crystal & symmetry & theory & remark & average volume per atom [Å³ per atom] & measured \\
\hline
orthorhombic Hf$_{2}$N$_{2}$Se & #71 & PBEsol & - & 17.2 & - \\
monoclinic PbLi$_{2}$Rb$_{2}$O$_{4}$ & #12 & r2SCAN & - & 14.4 & - \\
tetragonal RaLi$_{2}$GeTe$_{4}$ & #121 & r2SCAN & - & 33.6 & - \\
AsKRb2 & #63 & HSE06 & - & 41.1 & - \\
hexagonal Ir & #194 & MEAM (force field) & - & 14.2 & Ir (Fm-3m): volume 14.15 Å³/atom (diffraction) \\
rhombohedral V$_{3}$Ta$_{3}$Si$_{2}$ & #155 & PBEsol & - & 14.5 & - \\
monoclinic Ge$_{2}$Si$_{7}$C & #8 & r2SCAN & - & 18.8 & - \\
rhombohedral Al$_{2}$CoTi & #166 & PBEsol & - & 14.1 & - \\
orthorhombic Y$_{2}$Sb & #62 & SevenNet-l3i5 (machine-learned potential) & doubtful: it relaxed to a cell whose proportions differ from the given one's by over 8% & 28.8 & - \\
BaSrCd2Cr4O16 & P-4m2 & r2SCAN & - & 14.8 & - \\
orthorhombic GaTa$_{8}$ & #71 & PBEsol & - & 17.4 & - \\
orthorhombic Cr$_{4}$LuLa$_{3}$C$_{2}$Si$_{4}$ & #38 & r2SCAN & - & 17.8 & - \\
Hf3Co2NiSi3 & P3m1 & SevenNet-l3i5 (machine-learned potential) & - & 16.4 & - \\
Hf3TiS4Se4 & Cm & HSE06+D3 & - & 23.4 & - \\
tetragonal Cr$_{8}$W & #139 & PET-OMat-S (machine-learned potential) & - & 12.1 & - \\
LaB8 & P6/mmm & optPBE-vdW & - & 15.4 & - \\
CuGeNO & Pmc21 & SevenNet-l3i5 (machine-learned potential) & - & 13.8 & - \\
orthorhombic Co$_{2}$Ca$_{2}$GeN & #71 & r2SCAN & - & 17.0 & - \\
orthorhombic FeGdC$_{2}$ & #38 & PBEsol & doubtful & 12.1 & - \\
monoclinic SrSeO$_{3}$ & #11 & r2SCAN & - & 15.4 & volume 15.29 Å³/atom (295 K, diffraction) \\
cubic Sn$_{8}$Pt$_{3}$Pd & #221 & r2SCAN & - & 22.8 & - \\
monoclinic Ga$_{5}$InP$_{2}$As$_{4}$ & #6 & PET-OMat-S (machine-learned potential) & - & 23.7 & - \\
Sr4N2FBr & C2/m & SevenNet-0+D3(BJ) (machine-learned potential) & - & 21.4 & - \\
PbZr3O7 & P21/m & PBEsol & - & 14.7 & - \\